Calculated properties

hexagonal SnAlAu2 (space group P-6m2) / DFT-PBEsol / enthalpy of formation: -0.25 eV/atom
α-titanium(10-10) (space group P63/mmc), thickness t = 10.1 Å / DFT (LDA) / workfunction: 3.91 eV [experiment: Ti (P63/mmc): work function 4.33 eV (clean surface in vacuum)]
Al3PAsSb (space group Cm), neutral P-on-Sb antisite, 36-atom cell, from the pure elements / SevenNet-l3i5+D3(BJ) (machine-learned potential) / formation enthalpy: -1.00 eV
In2SeS (space group P-6m2), neutral S-on-In antisite (next to 1 In and 3 S), under +0.8% of biaxial strain in the (0001) plane, 32-atom cell, from the pure elements / PBE+D3(BJ) / formation enthalpy: 2.36 eV
orthorhombic Cs2O (dicesium oxide) (space group Pnnm), (001) slab, thickness t = 4.2 Å / HSEsol / CBM depth below vacuum: 0.92 eV [experiment: Cs2O (R-3m): electron affinity 0.6 eV (approximate)]
tetragonal LiAlO2 (lithium aluminium oxide) (space group P41212), (001) slab, thickness t = 4.7 Å / PBE+D3 / ionisation energy: 6.16 eV
Sn5SiGe6 (space group P3m1) / LAK / calculated HOMO-LUMO energy gap ΔEHL: 0.138 eV
orthorhombic Sn2MgO3 (space group Cmc21), freestanding sheet, 1L / SevenNet-l3i5+D3(BJ) (machine-learned potential) / energy of cleavage: 0.36 J m⁻²
PtS2, neutral S-on-Pt antisite in a sheet, under +2% of biaxial strain in its plane, 36-atom cell / hybrid DFT (HSE06) / ionisation energy: 6.12 eV
orthorhombic TiHf3O8 (space group Immm) / DFT-PBE (remark: doubtful) / conduction-band effective mass: 1.39 m_e
rhombohedral BiSbSeTe2 (space group R3m), freestanding sheet, 1L / MACE-MPA-0+D3(BJ) (machine-learned potential) / enthalpy of formation: -0.16 eV/atom
tetragonal CuFe (space group P4/mmm) / PW91 / magnetic moment per atom: 1.38 μB per atom [experiment: CuFe (alloy, Fm-3m): saturation moment per atom 1.162 μB (0 K, saturation magnetization)]
β-carborundum, neutral C-on-Si antisite, simulation box of 54 atoms / DFT (LDA) / calculated maximum gap around the Fermi energy: 1.299 eV / calculated HOMO-LUMO energy gap ΔEHL: 1.299 eV [experiment: undoped SiC (β (cubic, 3C), F-43m): band gap 2.3 eV]
hexagonal AlAuS2 (space group P63/mmc), Cd at the Au position, with 25% cadmium / DFT-PBE / lattice parameter along the a axis: 3.560 Å / c-axis lattice parameter: 14.74 Å / doped-site bond distance d_avg, averaged over the 2 nearest neighbours: 2.679 Å / volumetric strain based on volume per atom: 1.951 %
tetragonal Co2HfSi(110) (space group P4/mmm), thickness t = 5.9 Å / DFT-PBEsol / average nearest-neighbour interatomic distance: 2.431 Å / z_max − z_min of the slab's atomic positions: 4.501 Å / minimum interatomic distance: 2.267 Å
rhombohedral ZnMgO2(11-20) (space group R-3m), thickness t = 9.0 Å / PBE0@PBE / ionisation energy: 6.61 eV
tetragonal GeSc2Te4(100) (space group I-4m2), thickness t = 8.7 Å / DFT-PBEsol / average nearest-neighbour interatomic distance: 2.787 Å / z_max − z_min of the slab's atomic positions: 6.708 Å / minimum interatomic distance: 2.705 Å
orthorhombic Ca2SnO4 (dicalcium stannate) (space group Pbam) / DFT-PBE / theoretical density: 4.644 g/cc / average nearest-neighbour interatomic distance: 2.179 Å / lattice parameter along the a axis: 5.793 Å / lattice parameter b: 9.825 Å / c-axis lattice parameter: 3.303 Å / Sn–neighbour distance averaged over the 6 closest atoms: 2.133 Å [experiment: a = 5.754, b = 9.702, c = 3.266 Å (diffraction, on the paper's own axes)]
epsilon-tungsten hemicarbide, Cl at the C position (site 1 of 2), sublattice concentration 1/9 / AM05 / density of states N(E) averaged over approximately EF ± 0.4 eV: 0.557 states/eV per atom
orthorhombic PdTiSi2(100) (space group Pmn21), thickness t = 3.9 Å / DFT-PBE / workfunction: 4.46 eV
monoclinic Zn4MgO5 (space group Cm), neutral O self-interstitial, pure-element reservoirs, 30-atom supercell / DFT (LDA) (remark: doubtful: it includes the strain energy of another functional's geometry) / formation enthalpy: 0.65 eV
CaCrO4 (space group I41/amd), (110) surface, 7.8 Å film / MS2 (remark: doubtful) / ionisation energy: 7.56 eV
monoclinic AlGaAs2 (space group Cm) / DFT-PBEsol / minimum interatomic distance: 2.459 Å
Y2O3 (space group R-3c), (0001) surface, 14.9 Å film / DFT-PBEsol / CBM depth below vacuum: 1.09 eV [experiment: Y2O3 (Ia-3): electron affinity 1.84 eV]
Ga3P2Sb (space group P3m1), (11-20) surface, 4.0 Å film / DFT-PBEsol / surface energy per unit area: 0.51 J m⁻²
orthorhombic Al4Cu (space group Immm), neutral Al vacancy defect (next to 8 Al and 4 Cu), simulation box of 35 atoms / DFT-PBEsol / density of states N(E) averaged over approximately EF ± 0.4 eV: 0.389 states/eV per atom
monoclinic NiAl3 (nickel trialuminide) (space group P21/m) / WC / density of states N(E) averaged over approximately EF ± 0.2 eV: 0.392 states/eV per atom
cubic Pb3SnS4 (space group Pm-3m) / DFT-PBE (remark: doubtful: the cell and its end members may not have kept one structure) / energy relative to the composition-weighted average of PbS and SnS in their Fm-3m forms: 5.181 meV atom⁻¹
orthorhombic Cd2SSe(100) (space group Pmn21), thickness t = 8.3 Å / DFT (LDA) / average nearest-neighbour interatomic distance: 2.479 Å / z_max − z_min of the slab's atomic positions: 6.846 Å / minimum interatomic distance: 2.425 Å
rhombohedral AlInN2 (space group R-3m) / DFT (r2SCAN) / VRH shear modulus G: 140.3 GPa / polycrystalline Young's modulus (Hill): 348.1 GPa / single-crystal elastic constant C11: 430.6 GPa / single-crystal elastic constant C12: 142.0 GPa / single-crystal elastic constant C13: 92.03 GPa / single-crystal elastic constant C33: 502.9 GPa
trigonal FeLiRb2F6(11-20) (space group P-3m1), thickness t = 9.1 Å / DFT-PBE / surface energy per unit area: 0.23 J m⁻²
rhombohedral TiZrC2(11-20) (space group R-3m), thickness t = 9.6 Å / PET-OMAD-S (machine-learned potential) / surface energy per unit area: 3.44 J m⁻²